We ran PET-MAD-S 1.6+D3(BJ) (machine-learned potential) on InAlGa2O6 in R3 (+2% uniaxial strain along [1-100]) and found that its V/N is 10.1 Å^3/atom. When ordered PbGe₀.₅Si₂.₅ in Cmm2 (-0.8% strain applied along the [001] axis) is calculated with PET-OMat-S (machine-learned potential), the V/N is 25.4 Å^3/atom. We ran optB88-vdW on RuPt in P6̄m2 and found that its V/N is 14.9 Å^3/atom. We ran DFT (LDA) on Cu2CdSnO4 in P-3m1 (at 2 GPa) and found that its V/N is 11.8 Å^3/atom. When ordered Si₀.₅Sn₀.₅ in Imm2 is calculated with GFN1-xTB (tight binding), the V/N is 27.1 Å^3/atom. We ran PET-MAD-S 1.6 (machine-learned potential) on Cd₄SSe₂Te in Cm (-1% strain applied along the [010] axis) and found that its V/N is 29.3 Å^3/atom. We ran PET-OMat-S (machine-learned potential) on Hg₃SeTe₂ in I4̄m2 and found that its V/N is 34.8 Å^3/atom. We ran DFT-PBEsol on ordered Mg₀.₂₅Zn₀.₇₅O in P3m1 (-1.2% (0001) biaxial strain) and found that its V/N is 11.7 Å^3/atom. We ran DFT-PBEsol on Cd₄S₂SeTe in P3m1 (ordering with P3m1 symmetry, 40% of pairs unlike) and found that its V/N is 27.6 Å^3/atom. We ran DFT-PBEsol on Cd4TeSe3 in P-43m and found that its V/N is 29.7 Å^3/atom. In experiments on unstrained Ag3SnP7 (P21/m), the volume is 19.82 Å³/atom (diffraction). When Ag3SnP7 in P21/m (+3% biaxial strain in the (001) plane) is calculated with DFT-PBEsol, the V/N is 20.4 Å^3/atom. We ran MACE-MPA-0+D3(BJ) (machine-learned potential) on SnZrSi₂O₈ in P3m1 and found that its V/N is 22.5 Å^3/atom.